lithium trivanadate (P2_1/m, #11) by MS2 -> formation energy -2.37 eV/atom
rock salt europium monoxide by r2SCAN -> volume 16.1 Å³/atom [observed: volume = 17.01 Å³/atom (diffraction)]
Eu1 K1 S4 Si1 (P2_1, #4) by r²SCAN+rVV10 -> cohesive energy 4.42 eV per atom
rhombohedral lithium niobate (R3c, #161), on the r2SCAN structure by r²SCAN with independent particles and HSE06's gap -> electronic permittivity 4.69 [observed: electronic permittivity = 4.5 (single crystal, at 1060 nm, square of refractive index at 1.06 um)]
S3 Ta1 Tl1 (Pnma, #62) by r2SCAN -> lattice constant a 9.336 Å, lattice constant c 14.455 Å [observed: a = 9.228, b = 3.503, c = 14.209 Å (diffraction, on the paper's own axes)]
zinc blende boron phosphide (F-43m, #216) by MACE-MPA-0 (a learned potential that was trained on PBE), at its own relaxed structure and not DFT's -> volume 11.6 Å³/atom [observed: volume = 11.77 Å³/atom (diffraction)]
ScOs2 (P63/mmc) by revTPSS -> volume 16.3 Å³/atom
Tl2Te3 (Cc) by HSE06 -> formation energy -0.21 eV/atom [observed: Tl2Te3 (C2/c): formation enthalpy = -90.2 kJ/mol (at 298 K, by electromotive force measurements)]